{"compound": "CdGa4P4Se", "space_group": "R3m", "method": "HSE06", "lattice constant a [Å]": 3.916, "lattice constant c [Å]": 49.21, "density [g/cm³]": 4.528, "mean distance to the nearest neighbour [Å]": 2.397, "shortest distance from Ga to its first shell of neighbours [Å]": 2.380, "longest distance from Ga to its first shell of neighbours [Å]": 2.423}
{"compound": "Ni-Ag-Cu-In compound Ni2AgCuIn2", "space_group": "P3m1", "system": "-1% biaxial strain in the (11-20) plane", "method": "r²SCAN", "lattice constant a [Å]": 4.334, "lattice constant c [Å]": 5.449, "density [g/cm³]": 9.617, "mean distance to the nearest neighbour [Å]": 2.594, "shortest distance from Cu to its first shell of neighbours [Å]": 2.543, "longest distance from Cu to its first shell of neighbours [Å]": 3.213}
{"compound": "ordered PbSe0.8Te0.2", "space_group": "R-3m", "system": "at 2 GPa", "method": "r²SCAN", "lattice constant a [Å]": 4.365, "lattice constant c [Å]": 53.40, "density [g/cm³]": 8.365, "mean distance to the nearest neighbour [Å]": 3.071, "shortest distance from Pb to its first shell of neighbours [Å]": 3.054, "longest distance from Pb to its first shell of neighbours [Å]": 3.194}
{"compound": "CaNiO2 (calcium nickel oxide)", "space_group": "Cmcm", "method": "PBEsol", "lattice constant a [Å]": 3.336, "lattice constant b [Å]": 15.68, "lattice constant c [Å]": 3.647, "density [g/cm³]": 4.553, "mean distance to the nearest neighbour [Å]": 1.951}
{"compound": "Ga3AlP2As2", "space_group": "R3m", "method": "r²SCAN", "lattice constant a [Å]": 3.934, "lattice constant c [Å]": 38.54, "density [g/cm³]": 4.319, "mean distance to the nearest neighbour [Å]": 2.392}
{"compound": "K2TiWN4 (potassium titanium tungsten nitride)", "space_group": "I-4", "method": "HSE06", "lattice constant a [Å]": 5.749, "lattice constant c [Å]": 8.436, "density [g/cm³]": 4.358, "mean distance to the nearest neighbour [Å]": 2.121, "mean distance from K to its 4 nearest neighbours [Å]": 2.906}
{"compound": "V-Ir-Co compound VIrCo", "space_group": "P63/mmc", "system": "-1.5% biaxial strain in the (0001) plane", "method": "r²SCAN", "lattice constant a [Å]": 3.978, "lattice constant c [Å]": 5.269, "density [g/cm³]": 13.89, "mean distance to the nearest neighbour [Å]": 2.409, "shortest distance from V to its first shell of neighbours [Å]": 2.297, "longest distance from V to its first shell of neighbours [Å]": 2.648}
{"compound": "potassium lanthanum sulfide (KLaS2)", "space_group": "R-3m", "experiment": "a = 4.265 Å (X-ray diffraction)", "method": "r²SCAN", "lattice constant a [Å]": 4.291, "lattice constant c [Å]": 21.95, "density [g/cm³]": 3.445, "mean distance to the nearest neighbour [Å]": 3.002, "shortest distance from S to its first shell of neighbours [Å]": 2.916, "longest distance from S to its first shell of neighbours [Å]": 3.261}
{"compound": "HgNO2", "space_group": "P21/c", "system": "at 1.5 GPa", "method": "r2SCAN+D3(BJ)", "lattice constant a [Å]": 4.019, "lattice constant b [Å]": 10.72, "lattice constant c [Å]": 6.025, "density [g/cm³]": 6.624, "mean distance to the nearest neighbour [Å]": 1.497, "shortest distance from O to its first shell of neighbours [Å]": 1.228}
{"compound": "KLiO (potassium lithium oxide)", "space_group": "Cmce", "method": "HSE06", "lattice constant a [Å]": 8.700, "lattice constant b [Å]": 6.358, "lattice constant c [Å]": 6.391, "density [g/cm³]": 2.331, "mean distance to the nearest neighbour [Å]": 2.175}
{"compound": "dolomite-type BaB2SnO6", "method": "r²SCAN", "lattice constant a [Å]": 5.040, "lattice constant c [Å]": 17.62, "density [g/cm³]": 4.803, "mean distance to the nearest neighbour [Å]": 1.578, "shortest distance from Sn to its first shell of neighbours [Å]": 2.051, "longest distance from Sn to its first shell of neighbours [Å]": 2.051}
{"compound": "Ga4C3", "space_group": "R-3m", "method": "HSE06", "lattice constant a [Å]": 3.373, "lattice constant c [Å]": 26.28, "density [g/cm³]": 6.061, "mean distance to the nearest neighbour [Å]": 2.008, "shortest distance from Ga to its first shell of neighbours [Å]": 1.975, "longest distance from Ga to its first shell of neighbours [Å]": 2.199}